First-principles data

We ran HSE06 on thortveitite-type scandium digermanate (under 9 GPa) and found that its V/N is 11.8 Å3/atom. We ran PET-OMAD-S (machine-learned potential) on Ag2GeSSe2 [Cmc21] (biaxial ε∥ = +1.2%, (001) plane) and found that its V/N is 23.9 Å3/atom. When C5H4N2O3S2 [P-1] (under 1 GPa) is calculated with rVV10, the V/N is 10.4 Å3/atom. Experimentally, C5H4N2O3S2 (P-1) at ambient pressure has a volume of 11.38 Å³/atom (293 K, diffraction). When As3W2 [C2/m] is calculated with r2SCAN, the V/N is 17.5 Å3/atom. When PbO2 (plumbic oxide) [Fm-3m] is calculated with MACE-MPA-0 (machine-learned potential), the V/N is 12.8 Å3/atom. Experimentally, PbO2 (P42/mnm) has a volume of 13.88 Å³/atom (diffraction). When As4CsKMg4Na2 [I4mm] is calculated with PBEsol, the V/N is 26.7 Å3/atom. When CsNbO4Rb2 [I-4] is calculated with MACE-MPA-0 (machine-learned potential), the V/N is 26.0 Å3/atom. We ran HSE06 on NbO8VY2 [I-4m2] and found that its V/N is 13.9 Å3/atom. We ran MACE-MPA-0 (machine-learned potential) on In2ZnN [Cmcm] (-3% uniaxial strain along [100]) and found that its V/N is 17.5 Å3/atom. We ran HSE06 on IrPt2Sc4Zn [R-3m] and found that its V/N is 17.6 Å3/atom. When CuAuInAlTe4 [I-4] (+1.6% biaxial strain in the (110) plane) is calculated with r2SCAN+rVV10+SOC, the V/N is 30.2 Å3/atom. When CdRb2Sb2Sr [P-4m2] is calculated with PBEsol, the V/N is 37.7 Å3/atom.